DFT results

C15 ZrMo2 (Fd-3m) by r2SCAN meta-GGA -> volume per atom 18 Å^3/atom [experimental value: volume = 17.92 Å³/atom (diffraction)]
Fe6Ge2Si (P-62m) by r2SCAN meta-GGA -> volume per atom 12 Å^3/atom
Zr5Pb3 (P63/mcm) by r2SCAN meta-GGA -> volume per atom 24 Å^3/atom [experimental value: volume = 23.04 Å³/atom (diffraction)]
BaNi2Si2 (Cmcm) by r2SCAN meta-GGA -> volume per atom 20 Å^3/atom [experimental value: volume = 19.70 Å³/atom (diffraction)]